As measured, YFeO3 (Pnma) has a band gap of 2.58 eV. h-yttrium orthoferrite [P6_3/mmc] (spin-restricted) was studied in GGA-PBEsol, where its calculated electronic band gap equals 0.00 eV.
CrTiCN [P4/mmm] was studied in HSE, where its calculated electronic band gap equals 0.00 eV.
Within GGA-PBE, Al2Ag3In3 [P-6m2] is found to have a calculated electronic band gap of 0.00 eV.
As measured, GeO2 (P3221) has a band gap of 6.6 eV (hexagonal, quartz type). Within LDA+U, alpha-quartz germanium dioxide is found to have a calculated electronic band gap of 2.99 eV.
CoCuAl3 [I4mm] was studied in GGA-PBEsol, where its calculated electronic band gap equals 0.00 eV.
Measurements on unstrained GaN (P63mc) find a band gap of 3.39 eV (300 K). wurtzite GaN [P63mc] (+1% biaxial strain in the (0001) plane) was studied in GW (G0W0 from PBE), where its calculated electronic band gap equals 2.97 eV.
As measured, unstrained SrSe (Fm-3m) has a band gap of 3.81 eV (single crystal, optical spectra). strontium selenide [Fm-3m] (keeping the SrS lattice) was studied in GGA-PBEsol, where its calculated electronic band gap equals 1.85 eV.
Ag4Bi4Se7S [R3m] was studied in HSE03, where its calculated electronic band gap equals 0.57 eV.
In experiments on SnS2 (P-3m1), the band gap is 2.22 eV (single crystal, n-type, grown by chlorine vapor transport). Within optB88-vdW, 2H-SnS2 [P-3m1] is found to have a calculated electronic band gap of 0.93 eV.
HgLi5 [P-6m2] was studied in r²SCAN+D4, where its calculated electronic band gap equals 0.00 eV.
Measurements on In0.5Ga1.5O3 (alloy) find a band gap of 4.55 eV (film). Within HSE06@PBE, ordered In0.5Ga1.5O3 [R3] is found to have a calculated electronic band gap of 4.06 eV.
Experiment gives unstrained BeO (P63mc) a band gap of 10.6 eV. Within GGA-PBE, wurtzite beryllium oxide [P6_3mc] (-1.5% uniaxial strain parallel to [0001]) is found to have a calculated electronic band gap of 7.71 eV.
ordered WS1.5Se0.5 [P3m1] (-1% biaxial strain parallel to (0001)) was studied in GGA-PBE, where its calculated electronic band gap equals 0.86 eV.
Within GW (G0W0 from PBE), wurtzite SnC [P63mc] is found to have a calculated electronic band gap of 1.34 eV.
CoSe [P63/mmc] (at 2 GPa) was studied in PW91, where its calculated electronic band gap equals 0.00 eV.
Within r²SCAN, cubic perovskite CaVO3 (under an applied pressure of 6 GPa) is found to have a calculated electronic band gap of 0.00 eV.